Simulation summary

Th₂Ge₂NbN₇ (P-42₁m)
functional: HSE06 hybrid DFT
V/N: 14.3 Å3/atom

Sr₃Sc₂Si₃O₁₂ (Ia-3d)
functional: r2SCAN meta-GGA
modulus of rigidity: 79 GPa
E: 200 GPa

cubic Laves phase LaMg₂, (311) surface
functional: r2SCAN meta-GGA
electron work function: 3.26 eV

LiAlO₂ (P-4m2)
functional: DD-RSH-CAM
calculated band gap: 9.07 eV

Ti₂AlN (P6₃/mmc), (10-10) surface
functional: r2SCAN meta-GGA
electron work function: 3.95 eV

LiYMgWN₄ (I-4)
functional: r2SCAN meta-GGA
r2SCAN electronic dielectric constant: 6.04

La3ScAl2O9 (P-3c1)
functional: r2SCAN meta-GGA
remark: without LO-TO splitting
ω_max(Γ): 758 cm^-1

NiCr₂O₇ (P2₁)
functional: r²SCAN+U
magnetic moment per atom: 0.00 Bohr magnetons per atom

Föppl-structure Li₂O₂
functional: rev-vdW-DF2
E_form: -1.55 eV atom⁻¹
experiment: formation enthalpy -1.644 eV/atom (298.15 K)

Heusler Ru₂TaGa (Fm-3m)
functional: HSE06 hybrid DFT
calculated Eg (direct): 0.76 eV

MnPtGe (Pnma), wavelength: 633, thickness: 10
functional: r2SCAN meta-GGA
smallest eigenvalue of the plasma frequency tensor: 2.32 eV
principal plasma energy ratio ħω_p,mid/ħω_p,max: 0.82
power reflection coefficient at 633 nm: 54 %
−Re(ε)/Im(ε) at a wavelength of 633 nm: 0.00
L*: 78
red–green coordinate a*: 0.00

CuSbS₂ (C2/c)
functional: r²SCAN+rVV10
modulus of rigidity: 20 GPa
E: 51 GPa

Ca₃YO₄ (I4/mmm), (105) surface
functional: r2SCAN meta-GGA
electron work function: 2.97 eV

K3Ni2O4 (Cmcm)
functional: r²SCAN+U
remark: the magnetic order is undecided
site magnetic moment (max.): 0.76 μB
saturation magnetization: 0.08 T
lowest energy among non-FM spin configurations, referenced to FM: 0.0 meV per magnetic atom

HfZnGa₂ (P4/mmm), (111) surface
functional: r2SCAN meta-GGA
specific surface energy: 1.23 J m-2

Sr₂(O₂)F₂ (C2/m)
functional: r2SCAN meta-GGA
calculated band gap: 3.46 eV

MoPt2-type CrNi2 (Immm), double counting: fixed, bands: r2scan, kelvin: 600
functional: r²SCAN+DMFT at 600 K with a fixed double counting
relative change in resistivity for a tenfold reduction in the assumed scattering rate: 77 %

ordered Cu₁₀Ge₁.₅Si₁.₅ (R3m)
functional: r2SCAN meta-GGA
magnetic moment per atom: 0.00 Bohr magnetons per atom

Zr6WRe2 (Cmcm), (001) surface
functional: r2SCAN meta-GGA
electron work function: 3.95 eV

TlCuHfSe3 (Cmcm), temperature: 300
functional: r²SCAN+rVV10
c-axis κ_lat at 300 K from first-principles Boltzmann transport (r²SCAN): 1.24 W m⁻¹ K⁻¹

Na₂BaO (P4/nmm), (112) surface
functional: r2SCAN meta-GGA
electron work function: 2.16 eV

La4O4Se3 (Amm2)
functional: r²SCAN+rVV10
magnetic moment per atom: 0.00 Bohr magnetons per atom

K₃InP₂ (Ibam)
functional: r2SCAN meta-GGA
r2SCAN electronic dielectric constant: 5.72

HgW₂Se₄ (P-3m1), temperature: 600, bands: hse06, carriers: electrons, doping: 19
functional: perturbation theory (r²SCAN)
electronic dielectric constant supplied to AMSET: 13.3

NaCaBr3Cl2 (Pnma)
functional: r2SCAN meta-GGA
modulus of rigidity: 5 GPa
E: 14 GPa

Y₃AlC₃ (Pnma), (201) surface
functional: r2SCAN meta-GGA
specific surface energy: 1.33 J m-2

Mg7NiO8 (Fm-3m), temperature: 300, grain: 20
functional: Boltzmann equation in PET-OMat, on a structure that the potential relaxed and DFT didn't
average phonon thermal conductivity at 300 K from Boltzmann transport with an ML potential: 21.79 W m⁻¹ K⁻¹
maximum directional lattice thermal conductivity κ_lat at T = 300 K (BTE with MLIP force constants): 21.79 W m⁻¹ K⁻¹
κL along the lowest-κ direction at 300 K (MLIP, BTE): 21.79 W m⁻¹ K⁻¹
max-to-min anisotropy ratio of the phonon thermal conductivity at 300 K from BTE calculations with a machine-learned force field: 1.00
average isotopically pure lattice thermal conductivity at 300 K (BTE, machine-learning potential): 23.06 W m⁻¹ K⁻¹
mean relative phonon linewidth at 300 K (BTE, machine-learning potential): 1.02 %

Tb2InGe2 (P4/mbm), (211) surface
functional: r2SCAN meta-GGA
electron work function: 3.88 eV

rock-salt AgI
functional: optB86b-vdW
E_form: -0.16 eV atom⁻¹
experiment: AgI (phase not stated): formation enthalpy -62.3 kJ/mol (298 K)

löllingite-type RuAs₂
functional: r²SCAN's bands fitted to HSE06's (with spin-orbit coupling)
HSE06+SOC band gap of the bands used: 0.97 eV

Bi₄Si₃O₁₂ (I-43d)
functional: r2SCAN meta-GGA
V/N: 14.4 Å3/atom
experiment: volume 14.38 Å³/atom (diffraction)

Pb₄Hf₃TiO₁₂ (Pc)
functional: HSE06 hybrid DFT
calculated band gap: 3.94 eV